Simulation summary

- kappa-carbide Fe₃AlC: DFT (PBEsol) electronic DOS in a window of about ±0.2 eV centered on the Fermi energy 1.013 states/eV per atom, spin polarisation of the electronic states near the Fermi level -49.89 %, largest local spin magnetic moment μ_spin 1.028 Bohr magnetons
- SnSi₄C₅ [I4̄m2], +0.75% isotropic strain within the (100) plane: GFN1-xTB (tight binding) hole eff. mass (directional harmonic avg.) 0.798 m_e, E_strained − E_unstrained 1.759 meV atom⁻¹, mean in-plane stress (negative in compression) 3.212 GPa
- β-AuCd: DFT (r2SCAN) lattice constant a 3.358 Å, volumetric mass density 13.57 g cm⁻³, mean nearest-neighbour (NN) spacing 2.908 Å, shortest Au nearest-neighbour distance 2.908 Å, maximum first-shell bond length around gold 2.908 Å [measured: a = 3.34 Å (CsCl type); AuCd (trigonal, P31m): density 14.02 g/cm³ (298 K, X-ray density, X-ray diffraction)]
- Sn₂Mo₂S₃Te₅ [Pm]: PET-OMat-S (machine-learned potential) (remark: doubtful: it includes the strain energy of another functional's geometry) enthalpy of formation -0.25 eV per atom
- NbSbBr [P3m1]: WC calculated E_gap 0.00 eV
- wurtzite zinc monoxide [P6₃mc], ε_[0001] = +1%, uniaxial: DFT (PBE) calculated E_gap 0.69 eV [measured: unstrained ZnO (P63mc): band gap 3.35 eV (300 K)]
- double perovskite dicesium sodium yttrium hexachloride, under 1 GPa pressure: revPBE (remark: doubtful) hole eff. mass (directional harmonic avg.) 1.756 m_e
- InGaSe₂, nanosheet, uniaxial strain ε_yy = +1.6%, y in-plane and ⊥ shortest lattice vector: DFT (PBE) min. optical phonon freq. at Γ (imag. as negative) 44.13 cm^-1
- ZrO2 [P42/nmc]: DFT (PBE) Hill shear modulus 48.13 GPa, Hill-averaged Young's modulus 131.7 GPa, elastic tensor component C11 339.8 GPa, elastic tensor component C12 212.4 GPa, elastic tensor component C13 51.70 GPa [measured: Young's modulus 200 GPa (tetragonal (Y-TZP), ceramic, yttria-stabilised); ZrO2 (monoclinic, P21/c): shear modulus 96.5 GPa]
- hexagonal-diamond germanium, +0.75% isotropic strain within the (0001) plane: DFT (PBEsol) E_strained − E_unstrained 1.176 meV atom⁻¹, mean in-plane stress (negative in compression) 1.131 GPa
- Ge9Si [R3m], +1% uniaxial strain along [11-20]: GFN1-xTB (tight binding) volume 24.2 Å3/atom
- CoCdO₃ [C2/c]: DFT (PBE) enthalpy of formation -0.92 eV per atom
- In5P4As [I-4m2]: LAK electron effective mass m* 0.08 m_e
- CrSO₃F [Pnma]: PBE+U volume 15.4 Å3/atom
- Pb2SnS4 [Ama2]: DFT (PBE) volumetric mass density 5.680 g cm⁻³, mean nearest-neighbour (NN) spacing 2.568 Å, lattice constant a 9.931 Å, b-axis length 10.46 Å, lattice constant c 7.447 Å, mean radius of the first coordination shell around the lead site 3.010 Å
- zirconium(III) nitride [P6₃/mmc], under biaxial strain of -1.5% in the (0001) plane, other dimensions fixed: DFT (PBE) electronic DOS in a window of about ±0.2 eV centered on the Fermi energy 0.278 states/eV per atom, E_strained − E_unstrained 11.23 meV atom⁻¹, mean in-plane stress (negative in compression) -9.792 GPa
- HfPtSSe₃ [P3m1]: PET-OMAD-S (machine-learned potential) (remark: doubtful: it includes the strain energy of another functional's geometry) enthalpy of formation -0.93 eV per atom
- Au3Ag2Sn [C2/m]: DFT (r2SCAN) electronic DOS in a window of about ±0.2 eV centered on the Fermi energy 0.233 states/eV per atom
- SrRuO3 [C2/m], +2% biaxial strain in the (100) plane: MACE-MPA-0 (machine-learned potential) volume 13.4 Å3/atom [measured: unstrained SrRuO3 (Pnma): volume 12.08 Å³/atom (diffraction)]
- Ni₃Au₃Sn₂ [R3̄m]: DFT (PBEsol) volume 15.8 Å3/atom
- SnGe [P6₃/mmc]: DFT (PBEsol) electronic DOS in a window of about ±0.2 eV centered on the Fermi energy 0.524 states/eV per atom
- Al₂SeS, nanosheet, +1% in-plane biaxial strain: DFT (PBEsol) (remark: doubtful) valence band maximum below the vacuum level 6.03 eV
- Cs2SnCdCl6 [P4/mmm]: DFT-LDA (remark: doubtful) Hill shear modulus 14.05 GPa, Hill-averaged Young's modulus 37.05 GPa, elastic tensor component C11 72.19 GPa, elastic tensor component C12 13.75 GPa, elastic tensor component C13 15.41 GPa, elastic tensor component C33 72.89 GPa
- AgBiO₂ [C2/c]: revPBE electron effective mass m* 0.49 m_e
- Mg2FeH6 [Fm-3m]: GW (G0W0@PBE) calculated E_gap 2.89 eV
- hafnium titanate [Pmn2₁], +2.25% isotropic strain within the (001) plane: DFT (PBE) E_strained − E_unstrained 5.757 meV atom⁻¹, mean in-plane stress (negative in compression) 2.151 GPa
- MgCdZnSe₃ [P3m1]: HSE06@PBE calculated minimum direct energy gap 1.866 eV
- SnPtS₂Se₂ [P2/m]: PBE+D3(BJ) calculated minimum direct energy gap 0.602 eV
- Hg₄SnSe₄Te [R3m]: DFT (PBE) (remark: doubtful) electronic DOS in a window of about ±0.2 eV centered on the Fermi energy 0.306 states/eV per atom
- rock-salt lanthanum monobismuthide: DFT (PBEsol) B_0 53 GPa [measured: bulk modulus 52 GPa (rock salt (B1), powder, high-pressure synchrotron XRD)]
- MoSiC₂ [P3m1], under biaxial strain of +3% in the (101̄0) plane, other dimensions fixed: WC (remark: doubtful: the average over energy may be far from the value at the Fermi level itself, and can even change the other way) electronic DOS in a window of about ±0.2 eV centered on the Fermi energy 0.329 states/eV per atom
- zinc-blende mercury(II) telluride: WC B_0 42 GPa [measured: bulk modulus 42.3 GPa (zincblende)]